First-principles data

LAK run on Rb2SrSn2S4 (space group C2/m) finished: electron effective mass m* = 0.43 m_e
r2SCAN run on HfO (space group P-62m), -3% uniaxial strain along [11-20], other dimensions held finished: calculated bandgap energy = 0.16 eV
PBEsol run on In3Ga4P3As4 (space group R3m) finished: formation energy per atom = -0.24 eV/atom
r2SCAN+D3(BJ) run on CsKLaBiSe₄ (space group P2/m, no. 10) finished: hole conductivity effective mass (directional harmonic mean) = 0.783 m_e
r2SCAN run on Ti₂TaAl₃ (space group Cmmm, no. 65), -3.6% axial strain in the [100] direction finished: longest Ta–X distance (X = first-shell neighbor) = 2.895 Å, avg. transverse strain εT = 1.442 %
AFQMC run on Li₂MgBeN₂ (space group R3m, no. 160) finished: cohesive energy (E_coh) = 3.768 eV/atom
PET-MAD-S 1.6 (machine-learned potential) run on In4BAs4Sb (space group R3m) (remark: without LO-TO splitting) finished: highest optical phonon frequency at Γ = 613 1/cm
r2SCAN+rVV10 run on ZrTiSe3Te (space group Cm) finished: average volume per atom = 25.4 Å³/atom
HSE06 run on V₂CTe (space group P6₃/mmc, no. 194) finished: calculated bandgap energy = 0.00 eV
PBEsol run on Mg₆TiO₈ (space group Fm3̄m, no. 225), +2% axial strain in the [001] direction finished: average volume per atom = 10.1 Å³/atom
HSE06 run on Mg3InN3 (space group P63/mmc) finished: calculated bandgap energy = 0.83 eV
MACE-MPA-0 (machine-learned potential) run on DyHO₂ (space group P2₁/m, no. 11) finished: average volume per atom = 11.3 Å³/atom
PBEsol run on ZrPt₂Cu (space group I4/mmm, no. 139) finished: density of electronic states g(E) within roughly 0.2 eV on either side of the Fermi level = 0.389 states/eV per atom, ⟨vF⟩ = 5.521 10⁵ m/s
MACE-MPA-0 (machine-learned potential) run on Y2Zr2Rh3 (space group R-3m) finished: average volume per atom = 21.5 Å³/atom
HSE06 run on BaSrCa₄P₂Bi₂ (space group I4mm, no. 107) finished: formation energy per atom = -1.09 eV/atom
r2SCAN run on Ta₆PdPt (space group Pm3̄, no. 200), +0.8% axial strain in the [111] direction finished: average volume per atom = 17.3 Å³/atom
LDA+SOC run on Rb₂PdH₆ (space group Fm3̄m, no. 225) finished: Voigt-Reuss-Hill Poisson ratio ν_VRH = 0.313, aggregate compressional wave velocity VP = 2.935 km/s, transverse acoustic velocity vT in polycrystalline form = 1.531 km/s, elastic-constant Debye temperature TD = 203.6 K
PBEsol run on Ca₂BiI (space group R3̄m, no. 166) finished: elastic-constant Debye temperature TD = 174.7 K
r2SCAN run on Cd₆Rh₂Pt (space group P3̄m1, no. 164) (remark: doubtful) finished: average volume per atom = 17.9 Å³/atom
r2SCAN run on Ti (space group P6/mmm, no. 191) finished: average volume per atom = 17.0 Å³/atom; vs measured: Ti (P63/mmc): volume 17.64 Å³/atom (diffraction)
r2SCAN run on AgNiIn₂ (space group P3m1, no. 156), at 4 gigapascals finished: volumetric change = -4.867 %
SevenNet-l3i5 (machine-learned potential) run on LaMn₂ (space group Fd3̄m, no. 227), in the unit cell of LaAl₂ finished: compression modulus = 31 GPa
rVV10 run on Ag₂IrBr₆ (space group R3̄, no. 148), in the unit cell of Ag₂IrCl₆ finished: compression modulus = 71 GPa
LDA run on V₂Fe₂PtNi₃ (space group I4mm, no. 107) finished: calculated bandgap energy = 0.00 eV